First-principles data

Bi5SbSe3Te3 [P3m1]; rVV10; G_H 20.71 GPa; E_VRH 52.37 GPa; C11 75.41 GPa; C12 22.12 GPa; C13 26.14 GPa; C33 43.75 GPa
PtS2 [P-3m1], -1.6% biaxial strain in the (0001) plane; PET-MAD-S 1.6+D3(BJ) (machine-learned potential) (remark: doubtful: it relaxed to a cell whose proportions differ from the given one's by over 8%; without LO-TO splitting); ω_max(Γ) 363 cm^-1; vs experiment: PtS2 (P-3m1): highest zone-centre phonon = 343 cm⁻¹ (film, Raman)